Calculated properties

HSE run on RuCdSn4 (space group I4/mcm) finished: calculated E_gap = 0.00 eV
HSE run on Pb2OICl (space group Cmme) finished: calculated E_g (direct) = 3.20 eV
r²SCAN+U run on Zn4Cr3O13 (space group P-43m) finished: calculated E_gap = 2.66 eV
r²SCAN run on NaFe(SeO4)2 (space group C2/m) finished: largest site-resolved magnetic moment = 3.93 Bohr magnetons, net magnetization = 0.00 T
GGA-PBE run on antiperovskite MgNi3C finished: total magnetic moment per atom = 0.00 μB per atom
r²SCAN run on CuTiSnS4 (space group Imma) finished: mean atomic volume = 19.5 Å³ per atom
r²SCAN+D3 run on YAl3C3 (space group P6_3/mmc) finished: E_form = -0.45 eV per atom
GGA-PBE run on Zr4Ru4Rh3As6 (space group I4/mmm) finished: E_form = -0.72 eV per atom
r²SCAN+rVV10 run on CaPbFe2O6 (space group R32) finished: density = 6.91 g/cm^3, energy above the convex hull of competing phases = 39 meV atom⁻¹, atomization energy per atom = 5.08 eV per atom
rev-vdW-DF2 run on alpha-tin monosulfide (space group Pnma) finished: density = 5.09 g/cm^3 [lab value: density = 5.08 g/cm³ (288 to 298 K)]
r²SCAN+rVV10 run on Hg2CdTe3 (space group R3m) finished: E_form = -0.27 eV per atom
r²SCAN+U run on Fe2ThUO6 (space group Pmc2_1) finished: largest site-resolved magnetic moment = 3.42 Bohr magnetons, net magnetization = 0.19 T, FM stabilisation energy against the most favourable competing order = -35 meV per magnetic atom
GGA-PBE run on magnesium metastannate (space group R3c) finished: density = 5.49 g/cm^3, energy above the convex hull of competing phases = 7 meV atom⁻¹, atomization energy per atom = 4.86 eV per atom
PBEsol+DMFT at 600 K, paramagnetic run on Mn2O(SO4) (space group C2/m), double counting: following, kelvin: 600 finished: E_g (DMFT, paramagnetic) = 4.3 eV, largest screened local moment along one axis from paramagnetic DMFT = 4.8 Bohr magnetons, largest equal-time local moment along one axis in DMFT = 4.87 Bohr magnetons
r²SCAN+rVV10 run on CsAuClF2 (space group I4/mmm) finished: calculated E_gap = 1.77 eV
HSE run on double perovskite cesium silver indium bromide finished: calculated E_gap = 1.34 eV [lab value: optical gap = 2.36 eV (powder, diffuse reflectance)]